Simulation summary

| compound | space group | case | method | remark | result | experiment |
|---|---|---|---|---|---|---|
| La/Ta co-substituted Pca2₁ Hf0.5Zr0.5O2 (La on 6.25% of cation sites, Ta on 6.25% of cation sites) | - | (001) film at 0% biaxial strain, one quasi-random Hf14Zr14La2Ta2O64 cell | r2SCAN | not checked against measurements | a 5.291 Å; cell length b 5.089 Å; c 5.114 Å | - |
| EuGe2-type calcium disilicide | P-3m1 | - | r2SCAN | - | lattice constant a 3.883 Å; lattice constant c 4.919 Å | a = 3.85, c = 5.2 Å (diffraction) |
| Y-doped polar orthorhombic ZrO2 (Pca2₁) with Y on 12.5% of cation sites and charge-compensating vacancies on 3.12% of O sites | - | stress-free, one quasi-random Zr28Y4O62 cell | r2SCAN | a more distorted form of the stress-free polar phase is lower | a 5.298 Å; cell length b 5.112 Å; c 5.166 Å | - |
| polar orthorhombic (Pca21) Hf0.5Zr0.5O2 with Sr on 6.25% of the cation sites and compensating vacancies on 3.12% of the O sites | - | (111) film at +2% biaxial strain, one quasi-random Hf15Zr15Sr2O62 cell | r2SCAN | not checked against measurements; the polar phase is strongly distorted | a 5.283 Å; cell length b 5.106 Å; c 5.167 Å | - |
| a (001) superlattice of perovskite SrTiO3 and BaTiO3 | - | 1 and 1 cation planes in turn, stress-free, space group Cm, pseudocubic axes a ≤ b | PBEsol | not checked against measurements | lattice constant a 3.943 Å; unit-cell dimension b 3.943 Å; lattice constant c 3.936 Å; volume per formula unit 61.20 Å³; ⟨B–X–B⟩ angle (B = octahedral cation, X = bridging anion) 173.8 deg; greatest deviation of any interaxial angle from 90° 0.1 deg | - |
| hexagonal Al0.75Sc0.25N (layered, basal planes fixed flat) with 18.8% Zn cation-site occupancy and a compensating N-site vacancy fraction of 6.25% | - | stress-free, one quasi-random Al27Sc12Zn9N45 cell | r2SCAN+rVV10 | not checked against measurements | a 3.438 Å; c 4.281 Å | - |
| polar Pca2₁ orthorhombic ZrO2 | - | (001) film at +3% biaxial strain | r2SCAN | not checked against measurements | a 5.445 Å; cell length b 5.224 Å; c 5.022 Å | - |
| Sc2RuIn | P4/mmm | - | r2SCAN | - | lattice constant a 3.296 Å; lattice constant c 7.117 Å | a = 3.303, c = 7.052 Å (293 K, diffraction) |
| Ba2ZrO4 in the Ruddlesden-Popper structure | - | (001) film at +2% biaxial strain, space group P42/ncm, the ideal Ruddlesden-Popper cell's axes a ≤ b | LDA | not checked against measurements | lattice constant a 4.224 Å; unit-cell dimension b 4.224 Å; lattice constant c 13.007 Å; volume per formula unit 116.03 Å³; ⟨B–X–B⟩ angle (B = octahedral cation, X = bridging anion) 175.2 deg | - |
| Ba-alloyed SrTiO3 perovskite with 1 Ba on the Sr sublattice per 4 formula units | - | (110) film at -2% biaxial strain, space group Pmm2, pseudocubic axes a ≤ b | PBEsol | not checked against measurements; for one orientation of the dopants | lattice constant a 3.907 Å; unit-cell dimension b 3.907 Å; lattice constant c 3.839 Å; volume per formula unit 58.57 Å³; ⟨B–X–B⟩ angle (B = octahedral cation, X = bridging anion) 173.3 deg; greatest deviation of any interaxial angle from 90° 2.0 deg | - |
| YPtIn | P-62m | - | r2SCAN | - | lattice constant a 7.628 Å; lattice constant c 3.874 Å | a = 7.583 Å |
| tetragonal WSi2 | I4/mmm | - | r2SCAN | - | lattice constant a 3.2116 Å; lattice constant c 7.8037 Å | a = 3.211, c = 7.868 Å (C11) |
| nickel monosilicide | Pnma | MnP-type structure, axes b < a < c | PBEsol | - | lattice constant a 5.105 Å; unit cell dimension b 3.361 Å; lattice constant c 5.513 Å | a = 5.15, b = 3.35, c = 5.6 Å (powder, X-ray diffraction, on the paper's own axes) |
| anatase TiO2 with 1 Y for Ti and 1 F for O in 16 formula units | - | lowest arrangement found, stress-free, space group Pm, the ideal anatase cell's axes a ≤ b | LDA | not checked against measurements; its symmetry isn't settled | lattice constant a 3.746 Å; unit-cell dimension b 3.767 Å; lattice constant c 9.696 Å; volume per formula unit 34.20 Å³; greatest deviation of any interaxial angle from 90° 0.1 deg | - |
| Al/Ta co-substituted Pca2₁ HfO2 (Al on 12.5% of cation sites, Ta on 12.5% of cation sites) | - | stress-free, one quasi-random Hf24Al4Ta4O64 cell | PBEsol | not checked against measurements | a 5.264 Å; cell length b 4.942 Å; c 5.006 Å | - |
| germanium telluride | R3m | polar rhombohedral structure | r2SCAN | - | lattice constant a 4.190 Å; lattice constant c 11.051 Å | - |
| perovskite SrTiO3 with 1 Nb for Ti and 1 N for O in 4 formula units | - | lowest arrangement found, stress-free, space group P1, pseudocubic axes a ≤ b ≤ c | PBEsol | not checked against measurements | lattice constant a 3.887 Å; unit-cell dimension b 3.887 Å; lattice constant c 4.010 Å; volume per formula unit 60.60 Å³; ⟨B–X–B⟩ angle (B = octahedral cation, X = bridging anion) 168.8 deg | - |
| delta-titanium nitride | - | - | RPBE | - | lattice constant a 4.274 Å | a = 4.24 Å |
| wurtzite Al0.75Sc0.25N with silicon substituted on 6.25% of cation sites and a compensating cation-vacancy concentration of 2.08% of cation sites | - | (0001) film at -3% biaxial strain, one quasi-random Al32Sc12Si3N48 cell | PBEsol | not checked against measurements | a 3.122 Å; c 5.132 Å | - |
| Hf-alloyed SrTiO3 perovskite with 3 Hf on the Ti sublattice per 8 formula units | - | one quasi-random cell, stress-free, space group P1, pseudocubic axes a ≤ b ≤ c | LDA | not checked against measurements | lattice constant a 3.916 Å; unit-cell dimension b 3.918 Å; lattice constant c 3.944 Å; volume per formula unit 60.51 Å³; ⟨B–X–B⟩ angle (B = octahedral cation, X = bridging anion) 164.0 deg; greatest deviation of any interaxial angle from 90° 0.2 deg | - |
| BaTiO3 perovskite (2 Y_Ti + 1 O vacancy per 8 f.u.) | - | lowest arrangement found, stress-free, space group P1, pseudocubic axes a ≤ b ≤ c | r2SCAN+rVV10 | not checked against measurements | lattice constant a 4.100 Å; unit-cell dimension b 4.102 Å; lattice constant c 4.125 Å; volume per formula unit 69.37 Å³; ⟨B–X–B⟩ angle (B = octahedral cation, X = bridging anion) 170.0 deg; greatest deviation of any interaxial angle from 90° 0.2 deg | - |
| CsCl-type YIn | - | - | r2SCAN | - | lattice constant a 3.755 Å | a = 3.806 Å (CsCl type, 298 K) |
| wurtzite AlN doped with 8.33% In on the cation sites | - | (0001) film at +2% biaxial strain, one quasi-random Al44In4N48 cell | LDA | not checked against measurements | a 3.184 Å; c 4.944 Å | - |
| zinc blende Al0.83Sc0.17N with compensating vacancies on 2.08% of the cation sites and compensating vacancies on 2.08% of the N sites | - | stress-free, one quasi-random Al39Sc8N47 cell | PBEsol | - | a 4.458 Å | - |